With PBEsol, we obtain for NaLi$_{4}$NBr$_{2}$ (space group R$\bar{3}$m) a theoretical smallest direct gap of 1.436 eV.
Calculations on TiCuAu (space group I4mm) with WC yield a mean density of states in a window of roughly ±0.2 eV centred on E$_{F}$ of 0.624 states/eV per atom, a mean Fermi velocity ⟨v$_{F}$⟩ of 1.946 10⁵ m/s, a degree of spin polarisation around E$_{F}$ of 14.05 % and a largest local magnetic moment (spin contribution) of 0.224 μB.
With HSE06, we obtain for ZnHgSTe (space group Pmm2) a formation energy from the elements of -0.50 eV/atom.
Calculations on Rh$_{4}$Ni (space group I4/m) (pressure: 5 GPa) with MACE-MPA-0 (machine-learned potential) yield a V/N of 13.4 A^3/atom.
With r²SCAN, we obtain for Sn2GeSi5 (space group P3m1) (+1.6% biaxial strain in the (0001) plane, other dimensions held) (remark: without LO-TO splitting) a highest phonon wavenumber at q = 0 (without LO–TO splitting) of 453 cm-1.
With PET-OMat-S (machine-learned potential), we obtain for Ca2LaCu (space group P4mm) a lowest Γ-point phonon frequency excluding acoustic modes (imaginary reported as negative) of 71.64 cm-1.
Experiment gives BP (F-43m) a formation enthalpy of -115 kJ/mol (give or take 0.024, from β-rhombohedral boron and white phosphorus, at 298 K, by fluorine combustion calorimetry). With HSE06, we obtain for boron monophosphide (space group Fm$\bar{3}$m) (remark: doubtful: it includes the strain energy of another functional's geometry) a formation energy from the elements of 0.76 eV/atom.
Calculations on Na$_{2}$CdSTe (space group P3m1) with r²SCAN yield an average electron effective mass of 0.16 m0.